Benchmark for NH4NaMnP2O7·3H2O (Cc)

Volume: lab: 9.02 Å³/atom (diffraction) | calculated: r2SCAN+U 8.86 Å³/atom